DFT results

| Formula | Symmetry | Method | Mean atomic volume [Å³ per atom] | experiment |
|---|---|---|---|---|
| MgSr2Ba2 | I4/mmm | r²SCAN | 54 | - |
| CsCrBr3 | C2/c | r2SCAN+U+rVV10 | 32 | CsCrBr3 (P63mc): volume = 32.44 Å³/atom (diffraction) |
| Ba2TiAs2 | Ibam | r2SCAN+rVV10 | 30 | - |
| PtNi6V | P-6m2 | r²SCAN | 11 | - |
| La4SiO2 | Cmcm | r²SCAN | 23 | - |
| Ru2LaPN | Cmcm | r²SCAN | 15 | - |
| NbFeGa | P-62m | r²SCAN | 14 | - |
| Sr6InGa | I4/mmm | r²SCAN | 43 | - |
| TaURbO6 | Imma | r²SCAN | 17 | - |
| MnCa2F6 | P42/mnm | r2SCAN+U | 15 | - |
| TlZr | P4/mmm | r²SCAN | 23 | - |
| FeZnI4 | I-4 | r2SCAN+U+rVV10 | 37 | - |
| MnCuSrSe3 | P21/m | r²SCAN | 23 | - |
| Ru2MgSb2 | I4/mmm | r²SCAN | 21 | - |
| Pu2La2O7 | Fd-3m | r2SCAN+U | 16 | - |
| W2Ce3N6 | I4/mmm | r²SCAN | 14 | - |
| SnPt3Y | I4mm | r²SCAN | 20 | - |
| C6H16N2O7P2Zn | P-1 | r2SCAN+rVV10 | 8 | - |
| RaHfP2O8 | C2/m | r²SCAN | 15 | - |
| Nb3S5 | P1 | r²SCAN | 18 | - |
| C9H12O3 | P-1 | r2SCAN+rVV10 | 8 | volume = 8.92 Å³/atom (173 K, diffraction) |
| Sn2Mg5Ba | Immm | r²SCAN | 27 | - |
| Sn3Ag4Se8 | R-3m | r2SCAN+rVV10 | 25 | - |
| MgIr3S6O24 | R3 | r²SCAN | 13 | - |
| C2H5KN3O4PS | P-1 | r2SCAN+rVV10 | 12 | - |
| K3OBr | P4/mbm | r2SCAN+rVV10 | 27 | - |
| IrBaLi2Cl8 | P-1 | r2SCAN+rVV10 | 24 | - |
| CuTi4C2 | Cmcm | r²SCAN | 13 | - |
| In3SbTe2 | P-3m1 | r2SCAN+rVV10 | 29 | - |
| Al3TiZr2 | P63/mmc | r²SCAN | 18 | - |
| Al8Fe9Y2 | R-3m | r²SCAN | 15 | - |
| MnGaGe | I4/mmm | r²SCAN | 16 | - |